Simulation summary

We ran AM05 on HfSiC2 (space group P3m1) and found that its E_form is -0.02 eV atom⁻¹.
When NiOs3Al4 (space group Im-3m) is calculated with rSCAN, the E_form is -0.54 eV atom⁻¹.
We ran PBEsol on CaZn2Sb2 (space group P-3m1, no. 164) and found that its E_form is -0.44 eV atom⁻¹.
We ran PBEsol on CuMgPdSn (space group F-43m, no. 216) and found that its E_form is -0.40 eV atom⁻¹.
When Ir3Cu (space group P-6m2) is calculated with PET-OMAD-S (machine-learned potential), the E_form is 0.08 eV atom⁻¹.
We ran PBE on OsO2 (space group P42/mnm) and found that its E_form is -0.92 eV atom⁻¹. In experiments on it, the formation enthalpy is -70.4 kcal/mol (298 K).
When AuAg2Sn (space group P-6m2, no. 187) is calculated with vdW-DF-cx, the E_form is 0.05 eV atom⁻¹.
We ran MACE-MPA-0 (machine-learned potential) on VNbCP (space group R3m) and found that its E_form is -0.60 eV atom⁻¹.
When B3N2Sb (space group I-4m2, no. 119) is calculated with PBEsol, the E_form is -0.03 eV atom⁻¹.
When LaMgBN (space group P4/nmm, no. 129) is calculated with PET-OMat-S (machine-learned potential), the E_form is -0.71 eV atom⁻¹.
We ran MACE-MPA-0 (machine-learned potential) on AgCuSn2 (space group P-3m1, no. 164) and found that its E_form is 0.00 eV atom⁻¹.
When Ti2RuAl (space group P3m1) is calculated with r2SCAN, the E_form is -0.27 eV atom⁻¹.
When YScAl2N4 (space group R-3m, no. 166) is calculated with r2SCAN (remark: doubtful: it includes the strain energy of another functional's geometry), the E_form is -1.61 eV atom⁻¹.
We ran r2SCAN on Pb2SnS3 (space group I4/mmm, no. 139) and found that its E_form is -0.58 eV atom⁻¹.
We ran r2SCAN on Sr2PdSe3 (space group Immm) and found that its E_form is -1.58 eV atom⁻¹.
When beta-LiPb is calculated with PET-OMAD-S (machine-learned potential), the E_form is -0.30 eV atom⁻¹. When it is measured, the formation enthalpy is -61.2 kJ/mol (β-brass type, 298 K).
When TiMoN2 (space group P-6m2, no. 187) is calculated with PBE, the E_form is -1.00 eV atom⁻¹.
We ran PBE on Hf3TiC4 (space group Pm-3m) and found that its E_form is -0.93 eV atom⁻¹.
When ZrTi3N4 (space group Cmmm, no. 65) is calculated with PBEsol, the E_form is -1.88 eV atom⁻¹.
When Pt2CuAg (space group P4/mmm, no. 123) is calculated with PBEsol, the E_form is 0.02 eV atom⁻¹.
We ran optB88-vdW on silver aluminium telluride (space group I-42d, no. 122) and found that its E_form is -0.37 eV atom⁻¹.
We ran PET-MAD-S 1.6 (machine-learned potential) on InAuPtSn (space group P3m1, no. 156) and found that its E_form is -0.42 eV atom⁻¹.
When NiAs-type SnCu is calculated with PET-OMAD-S (machine-learned potential), the E_form is -0.06 eV atom⁻¹.
We ran PW91 on RuCuAl2 (space group P4/mmm, no. 123) and found that its E_form is -0.51 eV atom⁻¹.
We ran LDA on rhombohedral sodium azide (remark: doubtful: it includes the strain energy of another functional's geometry) and found that its E_form is -0.32 eV atom⁻¹. In experiments on NaN3 (R-3m), the formation enthalpy is 21.7 kJ/mol (298.15 K).
When AlTiC2 (space group R-3m, no. 166) is calculated with PBE, the E_form is -0.12 eV atom⁻¹.
When VTa2C3 (space group P-3m1, no. 164) is calculated with PET-OMat-S (machine-learned potential), the E_form is -0.56 eV atom⁻¹.
When Ruddlesden-Popper cesium tetrachlorocadmate is calculated with PBEsol, the E_form is -1.69 eV atom⁻¹. In experiments on it, the formation enthalpy is -1326 kJ/mol (powder, 298.1 K, solution calorimetry).
When ZrVN (space group P4/nmm, no. 129) is calculated with r2SCAN, the E_form is -1.36 eV atom⁻¹.
We ran PBEsol on CV2 (space group P-3m1, no. 164) and found that its E_form is -0.54 eV atom⁻¹. Experimentally, CV2 (β, hexagonal, P63/mmc) has a formation enthalpy of -147.4 kJ/mol (298 K).
When HfIr3 (space group Pm-3m) is calculated with PBE, the E_form is -0.76 eV atom⁻¹.
We ran r2SCAN on Nb3MoN4 (space group P-6m2, no. 187) and found that its E_form is -1.03 eV atom⁻¹.